With GGA-PBEsol, we obtain for a neutral N-on-C antisite in Nb3MoCN2 in I4mm (35-atom simulation cell) a near-Fermi-level density of states (DOS, window half-width ≈ 0.4 eV) of 0.492 states/eV per atom.
With r²SCAN, we obtain for a Sc dopant on a Hf site in AlB2-type HfB2 (1/8 substitution) a near-Fermi-level density of states (DOS, window half-width ≈ 0.4 eV) of 0.092 states/eV per atom.
With GGA-PBEsol, we obtain for B substituting for C in alpha-Ta2C in P-3m1 (1 in 9) (remark: doubtful: the average over energy may be far from the value at the Fermi level itself, and can even change the other way) a near-Fermi-level density of states (DOS, window half-width ≈ 0.4 eV) of 0.316 states/eV per atom.
With GGA-PBE, we obtain for CaCu2Si2 in I4/mmm a near-Fermi-level density of states (DOS, window half-width ≈ 0.4 eV) of 0.320 states/eV per atom.
Calculations on Cu substituting for Ni in Co3NiSi8 in Pm-3m (1 in 4) with r²SCAN (remark: doubtful) yield a near-Fermi-level density of states (DOS, window half-width ≈ 0.4 eV) of 0.250 states/eV per atom.
With LDA (VWN), we obtain for CoCuAl4 in P4/mmm a near-Fermi-level density of states (DOS, window half-width ≈ 0.4 eV) of 0.521 states/eV per atom.
With GGA-PBEsol, we obtain for a neutral P vacancy in Mg4PbP2As2 in P4/mmm (36-atom cell) (remark: doubtful: the cells may differ in a second way, such as a distortion that only some of them made, so their differences needn't come from the stated change) a near-Fermi-level density of states (DOS, window half-width ≈ 0.4 eV) of 0.254 states/eV per atom.
With revTPSS, we obtain for NbMnSi in P-62m a near-Fermi-level density of states (DOS, window half-width ≈ 0.4 eV) of 0.687 states/eV per atom, an electron spin polarization in an energy window around E_F of 22.55 % and a largest single-site spin moment (m_max) of 0.800 Bohr magnetons.
With r²SCAN, we obtain for a Bi dopant on a Ge site in ordered Si1.5Ge0.5C in P3m1 (1/4 substitution) a near-Fermi-level density of states (DOS, window half-width ≈ 0.4 eV) of 0.187 states/eV per atom.
With r²SCAN, we obtain for IrPdGe in P4/nmm a near-Fermi-level density of states (DOS, window half-width ≈ 0.4 eV) of 0.634 states/eV per atom.
Calculations on B substituting for Ge (next to 4 Ge) in SnGe3 in Pmn21 (16.7% B) with r²SCAN yield a near-Fermi-level density of states (DOS, window half-width ≈ 0.4 eV) of 0.202 states/eV per atom.
Calculations on RuAl in P4/mmm (at a (001) biaxial strain of +3%) with LDA yield a near-Fermi-level density of states (DOS, window half-width ≈ 0.4 eV) of 0.759 states/eV per atom.
Calculations on fcc Ru with SCAN yield a near-Fermi-level density of states (DOS, window half-width ≈ 0.4 eV) of 0.982 states/eV per atom, a directionally averaged bare plasma frequency of 11.00 eV and a ρ_0λ averaged over transport directions of 3.494 10⁻¹⁶ Ω m². Experiment gives Ru (P63/mmc) a product of resistivity and mean free path of 5.06 10⁻¹⁶ Ω m² (film, by Fuchs' model, Fuchs-Sondheimer fit of resistivity against thickness).
With GGA-PBE, we obtain for a neutral Te-on-Se antisite in PtSeTe in P3m1 (27-atom simulation cell) a near-Fermi-level density of states (DOS, window half-width ≈ 0.4 eV) of 0.329 states/eV per atom.
With GGA-PBE, we obtain for Pt3Ni5Si8 in Cm a near-Fermi-level density of states (DOS, window half-width ≈ 0.4 eV) of 0.314 states/eV per atom.
Calculations on a neutral C-on-N antisite (site 2 of 2) in Ti4CN3 in R-3m (32-atom simulation cell) with optB88-vdW yield a near-Fermi-level density of states (DOS, window half-width ≈ 0.4 eV) of 0.350 states/eV per atom.
With r²SCAN, we obtain for a neutral Ge vacancy defect in full-Heusler LiPd2Ge (32-atom simulation cell) a near-Fermi-level density of states (DOS, window half-width ≈ 0.4 eV) of 0.438 states/eV per atom.
Calculations on a neutral Si-on-Pt antisite in orthorhombic PtSi in Pnma (32-atom simulation cell) with GGA-PBE yield a near-Fermi-level density of states (DOS, window half-width ≈ 0.4 eV) of 0.296 states/eV per atom.
Calculations on a neutral S vacancy (next to 3 V) in WVS4 in Amm2 (under -3% of biaxial strain in the (10-10) plane, 24-atom cell) with PBE+D3(BJ) yield a near-Fermi-level density of states (DOS, window half-width ≈ 0.4 eV) of 0.245 states/eV per atom.
Calculations on a Ba dopant on a Sr site in SrNb3O6 in R3m (1/7 substitution) with r²SCAN yield a near-Fermi-level density of states (DOS, window half-width ≈ 0.4 eV) of 0.401 states/eV per atom.
With GGA-PBE, we obtain for V2CoNi3Sn2 in Pn-3m a near-Fermi-level density of states (DOS, window half-width ≈ 0.4 eV) of 1.241 states/eV per atom, an electron spin polarization in an energy window around E_F of 22.57 % and a largest single-site spin moment (m_max) of 0.882 Bohr magnetons.
With GGA-PBEsol, we obtain for a C dopant on a N site (site 2 of 4) in Hf6ZrN7 in C2/m (14.3% C-doped) a near-Fermi-level density of states (DOS, window half-width ≈ 0.4 eV) of 0.281 states/eV per atom.
With WC, we obtain for TaWS4 in P-6m2 a near-Fermi-level density of states (DOS, window half-width ≈ 0.4 eV) of 0.332 states/eV per atom.
Calculations on a neutral Mg-on-Ga antisite in MgGa3 in P63/mmc (24-atom simulation cell) with SCAN (remark: doubtful) yield a near-Fermi-level density of states (DOS, window half-width ≈ 0.4 eV) of 0.393 states/eV per atom.